Formula; Symmetry; Case; lab value; Theory; Remark; Result
PbHgS2; P3m1, no. 156; -; -; r²SCAN+D3(BJ); doubtful; cell length a 4.191 Å
InGaTe2; I222; -; -; PBE; -; "cell length a 6.985 Å; b-axis lattice constant 8.372 Å; c 8.459 Å; density 5.904 g cm⁻³; mean nearest-neighbour (NN) spacing 2.906 Å"
Mn3SbF12; Im-3m; -; -; PBE+U; -; cell length a 8.142 Å
Pb2HfZrO6; P4/mmm; at 12 GPa; -; LDA; -; "cell length a 4.019 Å; c 8.040 Å; density 9.975 g cm⁻³; mean nearest-neighbour (NN) spacing 2.171 Å; shortest Zr–X distance (X in the first shell) 2.009 Å; longest Zr bond length in the first coordination shell 2.022 Å"
beta-quartz GeO2; P6222; at 6 GPa; GeO2 (rutile structure, P42/mnm) at ambient pressure: density = 6.279 g/cm³ (298 K); LDA; -; "cell length a 5.123 Å; c 6.010 Å; density 3.815 g cm⁻³; mean nearest-neighbour (NN) spacing 1.726 Å; shortest O–X distance (X in the first shell) 1.726 Å; longest O bond length in the first coordination shell 1.726 Å"
Pb3Sn2S2Se3; R-3m, no. 166; (10-10) biaxial strain, ε = +3%; -; PBE; -; "cell length a 4.243 Å; c 54.18 Å; density 6.664 g cm⁻³; mean nearest-neighbour (NN) spacing 3.015 Å; shortest Sn–X distance (X in the first shell) 2.920 Å; longest Sn bond length in the first coordination shell 3.069 Å"
InVSe4; P21/c; no spin; -; PBEsol; -; "cell length a 6.289 Å; b-axis lattice constant 6.313 Å; c 6.313 Å; density 6.382 g cm⁻³; mean nearest-neighbour (NN) spacing 2.480 Å"
ordered Na0.25Li0.75Ta0.5Nb0.5O3; Cm, no. 8; (001) biaxial strain, ε = +1.5%; -; PBE; -; "cell length a 13.67 Å; b-axis lattice constant 6.981 Å; c 7.714 Å; density 4.239 g cm⁻³; mean nearest-neighbour (NN) spacing 1.922 Å; shortest O–X distance (X in the first shell) 1.786 Å"
NaFeO2; R-3m; +1.6% uniaxial strain along [0001]; "unstrained NaFeO2 (F5_1 type, R-3m): a = 3.03, c = 15.96 Å; unstrained NaFeO2 (phase not stated): density = 4.05 g/cm³"; LDA; -; "cell length a 2.845 Å; c 15.46 Å; density 5.094 g cm⁻³; mean nearest-neighbour (NN) spacing 2.009 Å; shortest Fe–X distance (X in the first shell) 1.916 Å; longest Fe bond length in the first coordination shell 1.916 Å"
ordered Si0.5Ge0.5; Pmm2, no. 25; (001) biaxial strain, ε = +0.8%; -; PBE; -; "cell length a 3.993 Å; b-axis lattice constant 7.990 Å; c 5.553 Å; density 3.776 g cm⁻³; mean nearest-neighbour (NN) spacing 2.408 Å; shortest Ge–X distance (X in the first shell) 2.419 Å"
Heusler MnCo2Si; Fm-3m; at 7.5 GPa; MnCo2Si (Fm-3m) at ambient pressure: a = 5.65 Å (polycrystal, X-ray diffraction); PBEsol; -; "cell length a 5.507 Å; density 7.990 g cm⁻³; mean nearest-neighbour (NN) spacing 2.385 Å; shortest Mn–X distance (X in the first shell) 2.385 Å; longest Mn bond length in the first coordination shell 2.385 Å; relative volume variation -2.827 %"
InGaO3; Cm, no. 8; (100) biaxial strain, ε = -3%; -; PBE; -; "cell length a 13.12 Å; b-axis lattice constant 3.129 Å; c 6.252 Å; density 6.204 g cm⁻³; mean nearest-neighbour (NN) spacing 1.965 Å; shortest Ga–X distance (X in the first shell) 1.895 Å"